Calculated properties

Compound & Symmetry & Theory & Remark & Formation enthalpy [eV atom⁻¹] & experimental value \\
\hline
C15 ScIr2 & Fd-3m & DFT-PBE & - & -0.7 & formation enthalpy -199 kJ/mol (by direct synthesis calorimetry) \\
defect chalcopyrite HgIn2Te4 & - & r2SCAN+rVV10, corrected for spin-orbit coupling & - & -0.4 & - \\
rhodochrosite (MnCO3) & R-3c & HSEsol & - & -1.8 & formation enthalpy -889.3 kJ/mol (rhodochrosite, 298 K) \\
rock-salt sodium iodide & - & r2SCAN+rVV10, corrected for spin-orbit coupling & - & -1.5 & formation enthalpy -288 kJ/mol (298 K) \\
cubic perovskite strontium germanate & - & DFT-PBE & - & -2.2 & - \\
cubic zirconium carbide & - & r2SCAN+rVV10 & - & -1.0 & formation enthalpy -48.5 kcal/mol (298 K) \\
Li2MoO3(TeO3) & P21/c & DFT-PBEsol & - & -1.8 & - \\
rock-salt ytterbium monosulfide & Fm-3m & DFT-r2SCAN & - & -2.4 & formation enthalpy -97.9 kcal/mol (298 K) \\
Heusler Ru2MnSi & Fm-3m & optB86b-vdW & - & -0.4 & - \\
Na2Ti2As2O & I4/mmm & DFT-r2SCAN & - & -1.4 & - \\
B1 silver bromide & - & revTPSS & - & -0.2 & formation enthalpy -23.78 kcal/mol (298.15 K) \\
monoclinic molybdenum dioxide & - & revPBE+D3 & - & -1.8 & formation enthalpy -588.7 kJ/mol, or -2.034 eV/atom (298 K) \\
Tl2SnS3 & C2/m & r2SCAN0 & - & -0.5 & - \\
LiCu3TiS4 & P-43m & BLYP & - & -0.9 & - \\
alpha-ferric oxide & R-3c & MS2 & - & -1.6 & formation enthalpy -196.5 kcal/mol (hematite, 298 K) \\
PbCl2-type stannous chloride & - & BLYP & it relaxed far from the starting structure & -1.1 & formation enthalpy -325 kJ/mol (298 K) \\